Calculated properties

According to rVV10, an atomically thin sheet of monoclinic Zr2Pt3Se10 in #12 (2 layers) has a calculated E_g^dir of 0.521 eV. According to HSE, the tetragonal Ba2TiSe4(100) surface in #139 (9.8 Å film) has a calculated E_g^dir of 1.138 eV. At the HSE level, the tetragonal Si2C(110) surface in #141 (4.6 Å film) shows a calculated E_g^dir of 0.710 eV. At the r²SCAN level, tetragonal Rb2SrSnTe4 in #121 shows a calculated E_g^dir of 1.481 eV. According to HSE, the monoclinic Be2ZnTe3(010) surface in #9 (6.1 Å film) has a calculated E_g^dir of 2.424 eV. At the HSE level, the orthorhombic UO3(100) surface in #19 (10.4 Å film) shows a calculated E_g^dir of 3.684 eV. As measured, bulk UO3 (P21) has a band gap of 2.17 eV (experimental value quoted from Idriss). According to WC, the orthorhombic Ba2HgSbBi(100) surface in #36 (4.9 Å film) has a calculated E_g^dir of 0.978 eV. According to GGA-PBEsol, the (110) surface of CsO in Cmce (10.6 Å film) has a calculated E_g^dir of 1.241 eV. At the HSE level, the (001) surface of pyrite-type FeTe2 in Pa-3 (15.4 Å film) shows a calculated E_g^dir of 1.411 eV. At the GGA-PBEsol level, monoclinic Cd4HgS4Te in #8 (remark: doubtful: the gap is so narrow that the bands may be crossed or inverted) shows a calculated E_g^dir of 0.111 eV. At the GGA-PBEsol level, the orthorhombic KNaPdSe2(110) surface in #36 (10.7 Å film) (remark: doubtful: the gap is so narrow that the bands may be crossed or inverted) shows a calculated E_g^dir of 0.073 eV. At the HISS level, a (110) film of MgGeO3 (about 8 Å thick) shows a calculated E_g^dir of 4.604 eV.